First-principles data

In the lab, HfSe2 (P-3m1) shows a smallest direct gap of 2.02 eV (1T, reflectivity). DFT-HSE06 predicts that 1T-HfSe2 (P-3m1) has a theoretical least direct gap of 2.27 eV. DFT-HSE06 gives LiBaCl3 (R-3c) a theoretical least direct gap of 6.31 eV. r2SCAN+D4 predicts that Bi2PtTeSe4 (P3m1) has a theoretical least direct gap of 0.40 eV. DFT-HSE06 predicts that HgHfS3 (C2/m) has a theoretical least direct gap of 1.85 eV. DFT-HSE06 gives BeZrO3 (R-3c) a theoretical least direct gap of 6.07 eV. DFT-r2SCAN predicts that CsLiHfSe3 (Cmcm) has a theoretical least direct gap of 1.56 eV. DFT-HSE06 predicts that Li2GeTe3 (Cmc21) has a theoretical least direct gap of 1.86 eV, a density of 4.25 g/cm³ and an energy above competing phases of 17 meV/atom. DFT-HSE06 gives Ge2BrCl3 (Pc) a theoretical least direct gap of 3.92 eV. DFT-r2SCAN gives LuCuO2 (R-3m) a theoretical least direct gap of 2.98 eV. DFT-HSE06 gives Sr2ZnP2 (Pmmn) a theoretical least direct gap of 1.13 eV, a density of 3.97 g/cm³ and an energy above competing phases of 13 meV/atom. DFT-r2SCAN predicts that Rb3Cl2F3 (P4/mmm) has a theoretical least direct gap of 3.49 eV. DFT-HSE06 predicts that AgI3 (C2) has a theoretical least direct gap of 1.52 eV. In the lab, K2Hg6S7 (P-421m) shows a band gap of 1.51 eV. DFT-HSE06 predicts that K2Hg6S7 (P-421m) has a theoretical least direct gap of 1.51 eV. DFT-HSE06 gives sodium hexafluoroarsenate (R3) a theoretical least direct gap of 8.34 eV. DFT-HSE06 predicts that Sn2SeBr2 (C2/m) has a theoretical least direct gap of 1.69 eV. DFT-HSE06 gives Lu2CdO2Br4 (P-3m1) a theoretical least direct gap of 4.45 eV. DFT-HSE06 predicts that Zn2Ge2As3P (Fmm2) has a theoretical least direct gap of 0.43 eV. DFT-HSE06 predicts that NaWO2N (I4cm) has a theoretical least direct gap of 2.03 eV. DFT-HSE06 gives Rb2TiSe3 (Cmcm) a theoretical least direct gap of 1.67 eV. DFT-HSE06 gives Ca4AsCl5 (P-3m1) a theoretical least direct gap of 3.10 eV. DFT-HSE06 gives Pb2Sb2Te5 (P-3m1) a theoretical least direct gap of 0.69 eV. In experiments on ZnSc2S4 (Fd-3m), the band gap is 2.07 eV (powder, diffuse reflectance). DFT-HSE06 gives ZnSc2S4 (Fd-3m) a theoretical least direct gap of 1.54 eV. DFT-HSE06 gives KNaO (P4/nmm) a theoretical least direct gap of 3.94 eV. DFT-HSE06 gives NaAlSe2 (I4/mcm) a theoretical least direct gap of 3.50 eV, a density of 3.73 g/cm³ and an energy above competing phases of 28 meV/atom. HSE06+D3 predicts that LaTeCl (P4/nmm) has a theoretical least direct gap of 1.04 eV, a density of 6.17 g/cm³ and an energy above competing phases of -27 meV/atom. DFT-HSE06 gives NaLuTe2 (R-3m) a theoretical least direct gap of 3.23 eV. DFT-r2SCAN predicts that Ca2RhH7 (Imm2) has a theoretical least direct gap of 2.52 eV. DFT-HSE06 gives K5AuP2 (P63/mmc) a theoretical least direct gap of 1.29 eV. DFT-HSE06 predicts that NaLaO(OH)2 (P-1) has a theoretical least direct gap of 5.40 eV, a density of 4.24 g/cm³ and an energy above competing phases of 47 meV/atom. DFT-HSE06 gives Cd(BH4)2 (P-4n2) a theoretical least direct gap of 5.26 eV. DFT-HSE06 gives WSF4 (I4mm) a theoretical least direct gap of 4.73 eV. DFT-HSE06 gives Na5As2H (Amm2) a theoretical least direct gap of 1.06 eV.